Calculated properties

## cesium platinum iridium oxide (Cs2PtIrO6) (space group #164)
r2SCAN results
density: 6.65 g/cm³
energy above competing phases: -14 meV/atom
cohesive energy: 4.21 eV/atom

## potassium barium molybdenum oxide (K2BaMo2O8) (space group #166)
r2SCAN results
magnetic moment: 0.00 μB per atom

## strontium zinc oxide (space group #62)
r²SCANh results
theoretical least direct gap: 3.67 eV
density: 5.62 g/cm³
energy above competing phases: -13 meV/atom
experiment: SrZnO2 (Pnma): band gap = 3.95 eV (nanostructure, optical absorption edge)

## rubidium sodium silver bromide (Rb2NaAgBr6) (space group #87)
r²SCAN+rVV10 results
density: 4.07 g/cm³
energy above competing phases: 82 meV/atom
cohesive energy: 2.70 eV/atom

## C6H2O4Cl2 (space group #14)
r²SCAN+D4 results
magnetic moment: 0.00 μB per atom

## sodium gold arsenide (Na2AuAs) (space group #63)
r²SCAN+rVV10 results
shear modulus: 19 GPa
Young's modulus: 49 GPa

## Y4AsP2 (space group #122)
r2SCAN results
volume: 22.5 Å³ per atom

## lithium chromium germanide (LiCrGe) (space group #216)
PBE results
formation energy: 0.12 eV per atom

## TaSbIF7 (space group #2), no spin
r²SCAN+rVV10 results
theoretical least direct gap: 3.62 eV

## In2ThBr6 (space group C2/c)
r²SCAN+rVV10 results
magnetic moment: 0.00 μB per atom

## nickel manganese vanadium oxide (NiMnV2O6) (space group #1)
r²SCAN+U results
largest atomic moment: 4.04 μB
magnetisation: 0.00 T
lead of parallel spins over the best other order: -12 meV per magnetic atom

## Ba2WCu2P4 (space group P42/nnm)
r2SCAN results
density: 5.87 g/cm³
energy above competing phases: -55 meV/atom
cohesive energy: 4.51 eV/atom